First-principles data

formula & space group & system & theory & computed band gap [eV] & observed \\
\hline
hexagonal SrZnGa(11-20) surface & P63/mmc, no. 194 & 4.5 Å film & hybrid DFT (HSE06) & 0.00 & - \\
cubic Co3Si(311) surface & Pm-3m, no. 221 & 10.4 Å film & DFT (PBEsol) & 0.00 & bulk Co3Si (phase not stated): band gap 0 eV (metallic, no gap) \\
KLiRhF6 & P312 & (11-20) surface, 7.8 Å film & PBEsol+DMFT & 0.73 & - \\
tetragonal MgSc3Au2(110) surface & P4/mmm, no. 123 & 9.7 Å film & HISS & 0.00 & - \\
tetragonal Pt2Pd3Cu(101) surface & P4/mmm, no. 123 & 10.7 Å film & hybrid DFT (HSE06) & 0.00 & - \\
Cs2CdGeTe4 & I-42m & (100) surface, 4.5 Å film & HISS+SOC & 2.34 & - \\
trigonal TiNi3Zn2 & P-3m1, no. 164 & - & HISS & 0.00 & - \\
monoclinic Ga3Al2BAs6 & Cm, no. 8 & - & DFT (r2SCAN) & 0.65 & - \\
monoclinic BaIrCu & C2/m, no. 12 & - & hybrid DFT (HSE06) & 0.00 & - \\
rhombohedral Na2ScO6I(11-20) surface & R-3, no. 148 & 8.2 Å film & DFT (PBEsol) & 0.75 & - \\
LaCuIn2 & - & (001) film, about 11 Å thick (on the ordered crystal's own axes), with Al for the outermost In & DFT (LDA) & 0.00 & - \\
tetragonal In2GeTe(110) surface & I-42d, no. 122 & 9.0 Å film & DFT (LDA) & 0.76 & - \\
PdNiGe & P-62m & - & HSE12s & 0.00 & - \\
monoclinic Li2TeS3 & P21/c, no. 14 & - & TASK & 1.15 & optical gap 1.95 eV (at an unstated temperature, from the optical absorption spectrum) \\
orthorhombic W2NbGe2Si4 & Fmm2, no. 42 & - & DFT (r2SCAN) & 0.00 & - \\
tetragonal VGeO4(110) surface & I41md, no. 109 & 6.6 Å film & hybrid DFT (HSE06) & 2.46 & - \\